Calculated properties

Crystal, Symmetry, Case, Theory, Mean atomic volume [Å^3/atom], experimental value
triclinic ordered AlTeCl0.5I0.5, P1, -, r2SCAN+D3(BJ), 34.7, -
FeSi-type PtAl, -, uniaxial strain ε = +2.4% along [111], MEAM (force field), 14.6, -
Nb2PtNi, Cmmm, -, PBEsol, 14.9, -
SrPbO3, I4/mcm, -, AM05, 15.0, SrPbO3 (Pnma): volume = 14.54 Å³/atom (diffraction)
tetragonal In4BiSb2Se, I-42m, ε_biax = +1% in the (100) plane, PBEsol, 35.4, -
tetragonal ordered Mg0.5Zn0.5BeSe2, I-4, -, LDA, 19.6, -
monoclinic Ba2MgIn3 intermetallic, Cm, -, PET-MAD-S 1.6 (machine-learned potential), 32.9, -
cubic ordered Mg0.25Cd0.75O, P-43m, -, PET-OMAD-S (machine-learned potential), 15.0, -
cubic MgScCu2 intermetallic, Fm-3m, -, HSEsol, 15.9, -
TiNiGe, Pnma, +1.5% biaxial strain in the (001) plane, r2SCAN+rVV10, 13.9, -
RuPdNi2, P4/mmm, -, PET-OMat-S (machine-learned potential), 12.8, -
In3Ga2As2P3, R3m, -, r2SCAN, 24.6, -